{"compound": "BrHgPSr", "space_group": "Pmm2, orthorhombic", "system": "+2% [001] uniaxial strain", "method": "r2SCAN", "volume [Å³/atom]": 31.4}
{"compound": "titania (TiO2)", "space_group": "P3_121, trigonal", "measured": "TiO2 (P42/mnm): volume 10.39 Å³/atom (300 K, diffraction)", "method": "Buckingham (force field)", "volume [Å³/atom]": 21.4}
{"compound": "FeAu2Ni", "space_group": "P4/mmm", "method": "EAM (force field)", "shear modulus (Hill average) [GPa]": 39.34, "Young's modulus (Hill average) [GPa]": 108.3, "elastic constant C11 [GPa]": 224.5, "elastic constant C12 [GPa]": 108.6, "elastic constant C13 [GPa]": 135.5, "elastic constant C33 [GPa]": 143.8}
{"compound": "YAlN2", "space_group": "P-4m2", "method": "r2SCAN", "hole mass (harmonic mean over directions) [m_e]": 1.156}